Q: What does MACE-MPA-0 (machine-learned potential) give for Ir2CoNi (C2/m) (+1.5% uniaxial strain along [100]) (remark: without LO-TO splitting)?
A: The highest zone-center phonon frequency is 214 cm⁻¹.

Task: estimate the MACE-MPA-0 (machine-learned potential) result for Ba2ScNaO4 (P4/mmm) (remark: without LO-TO splitting).
Answer: highest zone-center phonon frequency 499 cm⁻¹

Task: estimate the MACE-MPA-0 (machine-learned potential) result for dreyerite (BiVO4) (remark: without LO-TO splitting).
Answer: highest zone-center phonon frequency 866 cm⁻¹
When it is measured, the highest zone-centre phonon is 858 cm⁻¹ (Raman).

Task: estimate the DFT-r2SCAN result for BaHfAs2O8 (C2/m) (remark: without LO-TO splitting).
Answer: highest zone-center phonon frequency 960 cm⁻¹

Task: estimate the DFT-PBEsol result for scheelite-type LuVO4 (-0.5% biaxial strain in the (110) plane) (remark: without LO-TO splitting).
Answer: highest zone-center phonon frequency 831 cm⁻¹
When unstrained LuVO4 (I41/a) is measured, the highest zone-centre phonon is 830 cm⁻¹ (Raman).

Task: estimate the MACE-MPA-0 (machine-learned potential) result for CuSn4 (Ccce) (remark: without LO-TO splitting).
Answer: highest zone-center phonon frequency 136 cm⁻¹

Q: What does optPBE-vdW give for AgIn2PSe2 (I-4m2) (+1% biaxial strain in the (001) plane, other dimensions held) (remark: without LO-TO splitting)?
A: The highest zone-center phonon frequency is 284 cm⁻¹.

Q: What does DFT-r2SCAN give for V2Fe (Fddd) (remark: without LO-TO splitting)?
A: The highest zone-center phonon frequency is 340 cm⁻¹.

Task: estimate the PET-OMAD-S (machine-learned potential) result for LaSi2TaO8 (I-4) (remark: without LO-TO splitting).
Answer: highest zone-center phonon frequency 843 cm⁻¹

Task: estimate the MACE-MPA-0 (machine-learned potential) result for MgPbZnSe3 (P3m1) (remark: without LO-TO splitting).
Answer: highest zone-center phonon frequency 260 cm⁻¹

Q: What does DFT-PBEsol give for 15R-SiC (R3m) (at 10 GPa) (remark: without LO-TO splitting)?
A: The highest zone-center phonon frequency is 965 cm⁻¹.
Experiment gives SiC (15R, R3m) at ambient pressure a highest zone-centre phonon of 965 cm⁻¹ (Raman).

Task: estimate the DFT-r2SCAN result for double perovskite Ca3WO6 (+2.4% biaxial strain in the (100) plane) (remark: without LO-TO splitting).
Answer: highest zone-center phonon frequency 792 cm⁻¹
As measured, unstrained Ca3WO6 (P21/c) has a highest zone-centre phonon of 811 cm⁻¹ (powder, Raman).

Q: What does r2SCAN+rVV10 give for V2SnPtS8 (P3m1) (remark: without LO-TO splitting)?
A: The highest zone-center phonon frequency is 393 cm⁻¹.

Q: What does DFT (LDA) give for In3AlN3P (P3m1) (remark: without LO-TO splitting)?
A: The highest zone-center phonon frequency is 710 cm⁻¹.

Q: What does DFT-r2SCAN give for AgSbS (C2/m) (at 6 GPa) (remark: without LO-TO splitting)?
A: The highest zone-center phonon frequency is 304 cm⁻¹.

Task: estimate the DFT-PBEsol result for Li3MoO3F3 (R3) (at 1.5 GPa) (remark: without LO-TO splitting).
Answer: highest zone-center phonon frequency 923 cm⁻¹

Task: estimate the DFT-HSE06 result for BaFe2C2 (I4/mmm) (+3% biaxial strain in the (001) plane) (remark: without LO-TO splitting).
Answer: highest zone-center phonon frequency 578 cm⁻¹

Task: estimate the DFT-PBEsol result for AgSO4 (P-1) (+3% biaxial strain in the (010) plane) (remark: without LO-TO splitting).
Answer: highest zone-center phonon frequency 1080 cm⁻¹
Measurements on unstrained AgSO4 (beta, monoclinic CuSO4-related, P21/c) find a highest zone-centre phonon of 1184 cm⁻¹ (powder, Raman spectroscopy).

Q: What does MEAM (force field) give for FePd (I41/amd) (remark: without LO-TO splitting)?
A: The highest zone-center phonon frequency is 207 cm⁻¹.

Task: estimate the DFT-PBEsol result for IrZnIn2 (P63/mmc) (remark: without LO-TO splitting).
Answer: highest zone-center phonon frequency 204 cm⁻¹

Task: estimate the DFT-r2SCAN result for K2RbOBr (P4/mmm) (remark: without LO-TO splitting).
Answer: highest zone-center phonon frequency 252 cm⁻¹

Q: What does DFT-PBEsol give for BaGaAs (P3m1) (on the lattice of BaGaSb) (remark: without LO-TO splitting)?
A: The highest zone-center phonon frequency is 138 cm⁻¹.

Q: What does PET-OMat-S (machine-learned potential) give for YCoH6 (R-3m) (remark: without LO-TO splitting)?
A: The highest zone-center phonon frequency is 1954 cm⁻¹.

Task: estimate the PET-OMAD-S (machine-learned potential) result for SrYGa (I4/mmm) (remark: without LO-TO splitting).
Answer: highest zone-center phonon frequency 161 cm⁻¹